Crystal & Symmetry & System & Theory & Remark & V/N [A^3/atom] & expt. \\
\hline
In$_{2}$O$_{3}$ & P$\bar{3}$m1, no. 164 & - & DFT (PBEsol) & - & 12.4 & In2O3 (R-3c): volume = 12.61 Å³/atom (diffraction) \\
Ag & - & - & DFT (PBEsol) & doubtful & 16.6 & volume = 16.87 Å³/atom (diffraction) \\
Al$_{2}$GaTiSb$_{2}$As$_{2}$ & P$\bar{4}$m2, no. 115 & 2/2 superlattice & PET-OMat-S (machine-learned potential) & - & 27.2 & - \\
Sn$_{5}$PbLa$_{2}$ & Pmmm, no. 47 & - & PET-OMat-S (machine-learned potential) & - & 28.4 & - \\
Hg2Zn2SeSTe2 & P3m1 & 1 + 1 superlattice & SevenNet-0 (machine-learned potential) & - & 29.3 & - \\
SnSiGe$_{2}$ & P$\bar{4}$m2, no. 115 & - & GFN1-xTB (tight binding) & - & 25.2 & - \\
ZnCd$_{2}$N$_{2}$ & I4/mmm, no. 139 & - & DFT (PBEsol) & - & 14.5 & - \\
SnZn$_{2}$SiO$_{6}$ & R3, no. 146 & - & rigid-ion Morse (force field) & - & 9.9 & - \\
RuZrSn$_{2}$O$_{6}$ & R3m, no. 160 & - & MACE-MPA-0 (machine-learned potential) & - & 14.1 & - \\
CrS$_{2}$ & I$\bar{4}$2d, no. 122 & - & MACE-MPA-0 (machine-learned potential) & - & 24.0 & - \\
Ba$_{2}$TeSe & P4/mmm, no. 123 & 3/3 superlattice & DFT (PBEsol) & - & 39.0 & - \\
TiHfSi$_{2}$ & P2$_{1}$/m, no. 11 & - & PET-OMat-S (machine-learned potential) & - & 16.1 & - \\
Hf$_{2}$CN & P4/mmm, no. 123 & 3/3 superlattice & DFT (PBE) & - & 12.1 & - \\
Ga$_{3}$PAs$_{2}$ & I$\bar{4}$m2, no. 119 & - & GFN1-xTB (tight binding) & - & 23.5 & - \\
Sn$_{4}$CuAgCo$_{2}$ & P2/m, no. 10 & - & DFT (PBEsol) & - & 18.2 & - \\
SnZrS$_{3}$Te & P1, no. 1 & 3/3 superlattice & DFT (PBE) & - & 34.1 & - \\